Simulation summary

We ran r2SCAN+rVV10 on ordered VS0.5Se0.5Te (P3m1, no. 156) and found that its total magnetic moment per atom is 0.32 μ_B/atom.
We ran GGA-PBEsol on TiVCo4Sn2 (P4/mmm) (1 + 1 superlattice) and found that its total magnetic moment per atom is 0.60 μ_B/atom.
We ran GGA-PBEsol on HfCoNi (Imma, no. 74) ((1,1) superlattice) and found that its total magnetic moment per atom is 0.11 μ_B/atom.
When FeCoNi (P3m1, no. 156) is calculated with GGA-PBE, the total magnetic moment per atom is 1.58 μ_B/atom. Experiment gives Fe0.3333Co0.3333Ni0.3333 (alloy, Fm-3m) a saturation moment per atom of 1.7 μB (5 K, SQUID magnetometry).
When RuRhCo2 (P3m1) is calculated with GGA-PBE, the total magnetic moment per atom is 0.75 μ_B/atom.
We ran DFT-LDA on WVSe2Te2 (P3m1, no. 156) and found that its total magnetic moment per atom is 0.11 μ_B/atom.
We ran rSCAN on EuSrAg2As2 (P-3m1) and found that its total magnetic moment per atom is 1.17 μ_B/atom.
We ran GGA-PBE on MnCdSn2N2P2 (P3m1) (1 + 1 superlattice) and found that its total magnetic moment per atom is 0.25 μ_B/atom.
When a sheet of CoCl2 is calculated with DFT-LDA, the total magnetic moment per atom is 1.00 μ_B/atom.
We ran GGA-PBE on a two-dimensional structure of MnBi2Te4 (bilayer, 180° twist, Te on top of Te) and found that its total magnetic moment per atom is 0.71 μ_B/atom.
When MnCdAsI (P3m1) is calculated with GGA-PBE, the total magnetic moment per atom is 1.10 μ_B/atom.
When ordered Sr0.5Ca0.5FeO2 (P4/mmm, no. 123) ((1,1) superlattice) is calculated with revPBE, the total magnetic moment per atom is 0.74 μ_B/atom.